Computed values

Within DFT-PBE, trigonal Al2Bi3In (P3m1) is found to have a calculated VBM–CBM gap of 0.0 eV.
trigonal N2VZr (P3m1) (fixed NbVN2 cell) was studied in PW91, where its calculated VBM–CBM gap equals 0.0 eV.
orthorhombic MoSe4W (Pmmn) ((010) in-plane biaxial strain of +1%) was studied in HSEsol, where its calculated VBM–CBM gap equals 1.2 eV. Experimentally, Mo0.5W0.5Se2 (monolayer, P63/mmc) has an optical gap of 1.57 eV (monolayer, 300 K, photoluminescence).
Within HSE06@PBE, wurtzite ZnS (P63mc) (+2% biaxial strain in the (0001) plane, other dimensions held) is found to have a calculated VBM–CBM gap of 3.0 eV. Experimentally, unstrained ZnS (2H, P63mc) has a band gap of 3.91 eV (2 K, gap at Gamma).